First-principles data

compound	space group	case	method	remark	result	experiment
D019 YAl3	P63/mmc	-	HSEsol	-	average volume per atom 19.2 Å3/atom	-
PbAlO(BO3)	Pnma	-	rev-vdW-DF2	-	bulk modulus B_0 83 GPa	-
SrFe2As2	I4/mmm	-	vdW-DF3-opt2	-	E_f -0.59 eV/atom	-
EuKSiS4	P21	-	r2SCAN0	-	spin magnetic moment of Eu 6.11 μB	-
pyrochlore Y2Ti2O7	Fd-3m	-	r2SCAN0	-	average volume per atom 11.5 Å3/atom	volume 11.70 Å³/atom (293 K, diffraction)
rhombohedral Bi2Te3	R-3m	on the r2SCAN+rVV10 structure	RPA	-	E_f -0.25 eV/atom	formation enthalpy -79.21 kJ/mol (powder, 298 K, EMF of concentration cells)
o-terbium manganite	-	-	PBE+D3	without LO-TO splitting	highest optical phonon frequency at Γ 627 cm-1	highest zone-centre phonon 644.4 cm⁻¹ (orthorhombic perovskite, single crystal, 300 K, far-infrared reflectivity)
MnP-type iridium monosilicide	-	-	PBE0	-	total magnetic moment per atom 0.00 μB per atom	-
ThOTe (thorium oxide telluride)	P4/nmm	-	HSE	it relaxed far from the starting structure	E_f -2.82 eV/atom	-
Cu2La	P6/mmm	-	r2SCAN+D3	-	a-axis length 4.279 Å; length of lattice vector c 3.806 Å	a = 4.346, c = 3.82 Å (300 K, powder X-ray diffraction)
rock-salt CsF	Fm-3m	-	B3LYP	-	calculated bandgap 7.32 eV	band gap 10.0 eV
CsB3O5	P212121	-	revTPSS	-	a-axis length 5.972 Å; lattice parameter b 8.485 Å; length of lattice vector c 10.036 Å	a = 6.18, b = 8.48, c = 9.17 Å (diffraction, on the paper's own axes)